r2SCAN meta-GGA run on ZnPo (space group F-43m) (remark: without LO-TO splitting) finished: highest optical phonon frequency at Γ = 157 cm⁻¹
PBEsol+D3(BJ) run on BiAs2Te3 (space group P-3m1, no. 164), shear strain of +3.6% between the [1-100] and [0001] directions finished: elastic strain energy = 7.305 meV/atom, shear stress = 2.372 GPa
optB88-vdW run on SrAg4Zn (space group P-6m2, no. 187) finished: ΔHf = -0.21 eV/atom
SevenNet-0 (machine-learned potential) run on AgLi2AcBi2 (space group P-3m1, no. 164) finished: elastic modulus C11 = 51.35 GPa, elastic modulus C12 = 29.01 GPa, elastic modulus C13 = 34.75 GPa, elastic modulus C33 = 48.82 GPa, elastic modulus C44 = 7.15 GPa
DFT (PBEsol) run on Ce4Pt3AuIn2 (space group Amm2, no. 38) finished: bulk modulus K = 105 GPa
MGGAC run on C7H7NO2S4 (space group P21/c), at 1 GPa finished: theoretical energy gap = 1.72 eV
OFR2 run on ordered CuSn0.5Ge0.5O3 (space group Pmm2, no. 25), under biaxial strain of -1% in the (001) plane finished: near-Fermi-level density of states (DOS, window half-width ≈ 0.2 eV) = 0.468 states/eV per atom
r2SCAN meta-GGA run on calcium hydride (space group Fm-3m, no. 225), Pbcn starting configuration finished: volume = 13.3 Å³ per atom [expt.: CaH2 (Pnma): volume = 12.25 Å³/atom (150 K, diffraction)]
r2SCAN meta-GGA run on ordered Cu2Al0.5Ga0.5 (space group Pmc2_1, no. 26), at the lattice parameters of Au4AlGa finished: average nearest-neighbor distance = 2.667 Å, mean first-shell distance ⟨R⟩ for the Cu site = 2.899 Å
HSE06 hybrid DFT run on MnSe (space group P-3m1), -2% biaxial strain in the (0001) plane (remark: doubtful: the result may have an error that comes from the set-up or the analysis) finished: median optical transition energy = 6.518 eV
r2SCAN+rVV10 run on β-TiIr (space group Pm-3m, no. 221), under 12 GPa pressure finished: R at 589 nm = 41.30 %, 589 nm refractive index = 3.448, extinction coefficient κ (λ = 589 nm) = 1.927, 193 nm refractive index = 1.109, extinction coefficient κ (λ = 193 nm) = 2.954
mTASK run on Ba2TlSbO6 (space group R-3) (remark: doubtful) finished: hole eff. mass (directional harmonic avg.) = 0.808 m_e
PET-OMat-S (machine-learned potential) run on Hg2BeTe3 (space group P-3m1, no. 164) finished: lowest optical phonon frequency at Γ (imaginary shown as negative) = -82.12 cm⁻¹
HISS run on Ag2IrBr6 (space group R-3), on the lattice of Ag2IrCl6 finished: theoretical energy gap = 0.00 eV
OFR2 run on LiCoSe2 (space group R-3m, no. 166) finished: ΔHf = -0.68 eV/atom
EAM (force field) run on Fe2PtPd4Ni5 (space group Pm), +2.25% biaxial strain in the (001) plane finished: volume = 13.0 Å³ per atom
r2SCAN meta-GGA run on Mn2TiS4 (space group Cm, no. 8), under biaxial strain of -1.6% in the (001) plane finished: net magnetic moment μ = 1.37 Bohr magnetons per atom
TASK run on Rb3ReO4 (space group Imm2, no. 44), at the lattice parameters of Cs3ReO4 finished: theoretical energy gap = 2.54 eV
rev-vdW-DF2 run on SnSi3O6 (space group R3) finished: bulk modulus K = 54 GPa
PET-OMAD-S (machine-learned potential) run on RhAuCu4 (space group Pmmm) finished: lowest optical phonon frequency at Γ (imaginary shown as negative) = 66.03 cm⁻¹
DFT (PBEsol) run on ordered Ge0.75Si0.25 (space group P2_1/m, no. 11), +2% biaxial strain parallel to (001), zero out-of-plane strain finished: lowest optical phonon frequency at Γ (imaginary shown as negative) = 54.82 cm⁻¹
AM05 run on Pd7PbP2 (space group I4/mmm, no. 139) (remark: doubtful: it includes the strain energy of another functional's geometry) finished: ΔHf = -0.43 eV/atom
HSE06 hybrid DFT run on Pb4CdS4Te (space group I4/m, no. 87) finished: theoretical energy gap = 1.23 eV
DFT (PBEsol) run on Cd2Pb (space group Fm-3m, no. 225) finished: lowest optical phonon frequency at Γ (imaginary shown as negative) = 77.53 cm⁻¹
LAK run on ordered Ba0.5Sr0.5MgAg (space group Fmm2, no. 42) finished: theoretical energy gap = 0.00 eV
r2SCAN+D3(BJ) run on 3R-tantalum diselenide (space group R3m, no. 160), under 8 GPa pressure finished: volume change = -11.56 %
BEEF-vdW run on CdSiSbAs (space group I2_12_12_1, no. 24) finished: theoretical energy gap = 0.00 eV
RPA@r2SCAN run on Mg3BeN2O (space group P4/mmm, no. 123) finished: ΔHf = -1.51 eV/atom
r2SCAN+rVV10+SOC run on La8Sb3As2S3 (space group C2/m, no. 12) finished: near-Fermi-level density of states (DOS, window half-width ≈ 0.4 eV) = 0.370 states/eV per atom
DFT (PBEsol) run on Ta3Co2Ga3 (space group P-62m, no. 189) finished: volume = 14.7 Å³ per atom
sX-LDA run on C4H5N3O2 (space group P1, no. 1) finished: theoretical energy gap = 2.92 eV
DFT (PBEsol) run on BeZnSi2As4 (space group C2, no. 5) finished: average electron effective mass = 0.35 m_e